Calculated properties

## (11$\bar{2}$0) rhombohedral AlInSb$_{2}$ surface in R3m, #160, film thickness 6.8 Å
DFT-LDA results
IP: 4.87 eV

## (11$\bar{2}$0) trigonal AlHSnSr surface in P3m1, #156, film thickness 8.9 Å
r2SCAN meta-GGA results
IP: 4.04 eV

## (0 1 0) monoclinic Al$_{2}$As$_{5}$GaIn$_{2}$ surface in Cm, #8, film thickness 6.2 Å
HSE06@PBE results
IP: 5.49 eV

## (11$\bar{2}$0) rhombohedral Na$_{2}$NbO$_{6}$Ta surface in R$\bar{3}$, #148, film thickness 11.1 Å
PBE0@PBE results
IP: 7.98 eV

## (1 0 0) tetragonal O$_{4}$SiSn surface in P$\bar{4}$2$_{1}$m, #113, film thickness 11.3 Å
DFT (PBE) results
IP: 7.41 eV

## (0 1 0) α-C$_{2}$N$_{3}$Rb surface, film thickness 9.8 Å
PW91 results
IP: 6.23 eV

## (1 0 0) tetragonal Ag$_{2}$AsKO$_{4}$ surface in I$\bar{4}$2m, #121, film thickness 5.9 Å
revPBE+D3(BJ) results
IP: 5.20 eV

## (11$\bar{2}$0) trigonal GaInP$_{2}$ surface in P3m1, #156, film thickness 4.0 Å
DFT (PBEsol) results
IP: 5.69 eV

## In5Sb4Bi in R3m, (11-20) surface, 4.6 Å film
DFT (PBEsol) results
IP: 4.72 eV

## S$_{3}$Sb$_{2}$, two-dimensional (2D) nanosheet
DFT (PBEsol) results
IP: 6.07 eV

## BiSbSnTe$_{4}$, two-dimensional (2D) nanosheet
r2SCAN meta-GGA results
remark: doubtful
IP: 5.17 eV

## (10$\bar{1}$0) 4H-CSi surface, H-passivated thin film, t = 5.4 Å
HSE06@PBE results
IP: 5.72 eV

## (1 0 0) orthorhombic AlGa$_{2}$Sb$_{3}$ surface in Imm2, #44, film thickness 6.5 Å
TPSS results
IP: 4.72 eV

## (1 1 0) rutile O$_{2}$Ti surface in P4$_{2}$/mnm, #136, film thickness 9.7 Å
rVV10 results
IP: 7.55 eV
expt.: ionisation energy = 8.2 eV ((110) face)

## (1 1 0) zinc blende AsGa surface in F$\bar{4}$3m, #216, film thickness 18.3 Å
HSE06@PBE results
IP: 5.24 eV
expt.: ionisation energy = 5.49 eV ((110) face, photothreshold)

## (10$\bar{1}$0) hexagonal AgCl surface in P6$_{3}$mc, #186, film thickness 3.6 Å
RPBE+D3 results
IP: 5.25 eV
expt.: AgCl (Fm-3m): ionisation energy = 6 eV (photoemission threshold)